Crystal	Space group	System	Method	Result	observed
MoReSe$_4$	#8	-	DFT-PBE	density of states within about 0.2 eV of the Fermi energy 0.410 states/eV per atom	-
Al$_7$P$_3$As$_2$Sb$_2$	#160	-4.5% biaxial strain in the (0001) plane	WC	strain energy per atom 46.01 meV/atom; average in-plane stress (tensile positive) -6.893 GPa	-
AlTaO4	Pbcn	+1% biaxial strain in the (001) plane	PET-MAD-S 1.6 (machine-learned potential)	volume per atom 10.1 Å^3/atom	unstrained AlTaO4 (Pbcn): volume = 10.06 Å³/atom (diffraction)
Li$_2$GeMoO$_6$	#148	-	WC	volume per atom 9.5 Å^3/atom	-